DFT results

formula  space group  case  experimental value  method  average volume per atom [A^3/atom]
SrO2  I4/mmm, #139  at a pressure of 9 GPa  SrO2 (I4/mmm) at ambient pressure: volume 13.76 Å³/atom (diffraction)  DFT (r2SCAN)  12.9